| crystal | symmetry | system | experimental value | functional | remark | result |
|---|---|---|---|---|---|---|
| SrRhP | P-6m2 | - | - | MACE-MPA-0 (machine-learned potential) | - | VRH shear modulus G 32.56 GPa; Hill Young's modulus E_H 86.99 GPa; elastic stiffness c11 149.5 GPa; elastic stiffness c12 101.4 GPa; elastic stiffness c13 41.77 GPa; elastic stiffness c33 139.3 GPa |
| Nb8Cu | I4/mmm | - | - | optB86b-vdW | - | density of electronic states g(E) within roughly 0.2 eV on either side of the Fermi level 1.057 states/eV per atom |
| MnP-type NiSi | - | (100) plane strained biaxially by +2%, remaining dimensions unchanged | - | PBEsol | doubtful | density of electronic states g(E) within roughly 0.2 eV on either side of the Fermi level 0.259 states/eV per atom |
| Nb4CN | P-3m1 | - | - | PBEsol | - | resistivity–mean free path product in the basal plane 12.45 10⁻¹⁶ Ω m²; c-axis resistivity–mean free path product 11.14 10⁻¹⁶ Ω m²; Poisson's ratio ν_H in the Hill approximation 0.294; v_L (polycrystal) 7.016 km s⁻¹; transverse elastic wave velocity in the polycrystal 3.793 km s⁻¹; Θ_D (elastic) 527.6 K |
| Al3NPAs | P3m1 | [1-100] axis strained uniaxially by +2% | - | r2SCAN | - | energy difference ΔE with respect to the unstrained lattice 1.584 meV/atom; applied uniaxial stress (σ > 0 for tension) 1.135 GPa |
| Y2Pt2In | Immm | - | - | PET-OMat-S (machine-learned potential) | - | volume per atom 22 A^3/atom |
| ordered ZnS0.5Se0.5 | I-42d | -0.5% (110) biaxial strain | - | HSE06 | - | (110) out-of-plane strain 0.372 % |
| Ca4Mg2BiAsSb2 | Pm | - | - | HSE06 | - | formation energy from the elements -1.0 eV per atom |
| Cs4InF5 | I4 | - | - | PET-MAD-S 1.6 (machine-learned potential) | - | lowest optical-branch frequency at the BZ center (negative for an imaginary mode) -86.25 cm⁻¹ |
| Au5In | R32 | - | - | r2SCAN | - | density ρ 16.82 g/cm3; mean NN distance 2.910 Å; unit-cell edge length a 5.055 Å; unit-cell edge length c 14.71 Å; avg. NN distance at the Au site (12 neighbors) 2.947 Å |
| Te4SbAs3I4 | Cm | - | - | HSE06+D3(BJ) | - | computed energy band gap 1.2 eV |
| ordered Ba0.5Ca0.5TiO3 | R3 | - | - | PBEsol | - | m_h* (harmonic average over directions) 2.093 mₑ; VRH shear modulus G 57.35 GPa; Hill Young's modulus E_H 149.9 GPa; highest zone-center phonon frequency of the computed cell 712.3 cm⁻¹; alloy formation enthalpy from the R-3 parent compounds CaTiO3 and BaTiO3 5.803 meV/atom; Poisson's ratio ν_H in the Hill approximation 0.307 |
| LaLuScAu3 | I4/mmm | - | - | LDA | doubtful: it includes the strain energy of another functional's geometry | formation energy from the elements -0.8 eV per atom |
| HfNbPd4 | Pmmm | - | - | PBEsol | - | density of electronic states g(E) within roughly 0.2 eV on either side of the Fermi level 0.461 states/eV per atom; VRH shear modulus G 60.43 GPa; Hill Young's modulus E_H 164.6 GPa; orientationally averaged unscreened plasma frequency 4.030 eV; ρ_0λ averaged over transport directions 17.19 10⁻¹⁶ Ω m²; Poisson's ratio ν_H in the Hill approximation 0.362 |
| ordered Ba0.5Sr0.5SO4 | R-3 | - | - | r2SCAN | - | lowest optical-branch frequency at the BZ center (negative for an imaginary mode) 70.88 cm⁻¹; mean clamped-ion dielectric constant 2.585; n_avg (long-wavelength limit, mean over directions) 1.608; refractive index difference n_e − n_o -0.021 |
| ordered In0.25Ga0.25Al0.5P | P-4m2 | - | - | SCAN | - | volume per atom 22 A^3/atom |
| SrNa2SiS3Se | Cm | - | - | r2SCAN | - | bulk elastic modulus 28 GPa |
| Rh5CuAl4 | P4/mmm | - | - | PET-OMat-S (machine-learned potential) | without LO-TO splitting | ω_max(Γ) 384 cm⁻¹ |
| SiO2 | P6322 | [0001] axis strained uniaxially by +0.8% | - | non-SCC DFTB (tight binding) | - | lowest optical-branch frequency at the BZ center (negative for an imaginary mode) 22.05 cm⁻¹ |
| In3Al3Sb2As4 | P3m1 | under 2 GPa | - | HSE06 | - | computed direct band gap 1.009 eV |
| SnCl4 | I-42m | - | - | PET-OMAD-S+D3(BJ) (machine-learned potential) | - | volume per atom 28 A^3/atom |
| EuGe2-type BaSi2 | - | - | volume = 25.20 Å³/atom (diffraction) | PET-OMAD-S (machine-learned potential) | - | volume per atom 25 A^3/atom |
| A15 V3Au | Pm-3n | +1.6% biaxial strain in the (110) plane | unstrained V3Au (Pm-3m): volume = 15.57 Å³/atom (diffraction) | mBEEF | - | volume per atom 14 A^3/atom |
| SiSO | I212121 | - | - | PBEsol | - | volume per atom 18 A^3/atom |
| TiCrC2 | R3m | - | - | HSE06 | - | volume per atom 9 A^3/atom |
| HfZrCS | R3m | - | - | SevenNet-0 (machine-learned potential) | - | VRH shear modulus G 72.28 GPa; Hill Young's modulus E_H 188.7 GPa; elastic stiffness c11 246.1 GPa; elastic stiffness c12 96.73 GPa; elastic stiffness c13 117.3 GPa; elastic stiffness c33 315.3 GPa |
| 1T-SiTe2 | P-3m1 | +2% uniaxial strain along [11-20], other dimensions held | - | r2SCAN+D3(BJ) | without LO-TO splitting | ω_max(Γ) 331 cm⁻¹ |
| Ba2Rh2Si5Ge | Amm2 | - | - | MACE-MPA-0 (machine-learned potential) | - | formation energy from the elements -0.5 eV per atom |
| Ti2V | Cmcm | - | - | r2SCAN+SOC | - | formation energy from the elements 0.1 eV per atom |
| Zr3Rh2In3 | P-62m | - | - | PBEsol | - | bulk elastic modulus 131 GPa |
| Hf3BN2 | Immm | - | - | PET-OMAD-S (machine-learned potential) | - | volume per atom 12 A^3/atom |
| Au2In2SnSb | P-4m2 | - | - | PBEsol | - | unit-cell edge length a 4.685 Å; unit-cell edge length c 6.666 Å; density ρ 9.807 g/cm3; mean NN distance 2.866 Å |